DFT results

AlN (P6_3/mmc, hexagonal)
functional: GGA-PBE
transverse speed of sound in a polycrystal: 6.675 km/s
elastic Debye temperature: 1071 K
lab value: AlN (P63mc): Debye temperature = 967 K (from elastic constants, from the measured elastic constants of Gerlich); AlN (wurtzite, P63mc): transverse speed of sound = 6333 m/s, or 6.333 km/s

LiAg (P4/mmm, tetragonal)
functional: RPBE
formation energy: -0.23 eV/atom

YSc2N3 (P-3m1), +1% biaxial strain in the (0001) plane
functional: SevenNet-l3i5 (machine-learned potential)
volume: 12.8 Å³/atom

WMoN2 (P-3m1)
functional: MACE-MPA-0 (machine-learned potential)
bulk modulus: 451 GPa

LiBO2 (P2_1/c, monoclinic)
functional: GGA-PBEsol
computed band gap: 5.52 eV
lab value: optical gap = 7.56 eV (vacuum-UV transmission cutoff)

V2O2Se (I4_1md, tetragonal)
functional: GGA-PBEsol
lattice constant a: 5.650 Å
lattice constant c: 8.975 Å
density: 4.934 g/cm³
mean distance to the nearest neighbour: 1.977 Å
shortest distance from V to its first shell of neighbours: 1.873 Å
longest distance from V to its first shell of neighbours: 1.892 Å

Nd2Mn3FeSi4 (P-4m2)
functional: GGA-PBE
formation energy: -0.57 eV/atom

VTaO5 (Cm, monoclinic), on the lattice of TaNbO5
functional: GGA-PBEsol
mean distance to the nearest neighbour: 1.821 Å
mean distance from the V site to its 6 nearest neighbours: 1.984 Å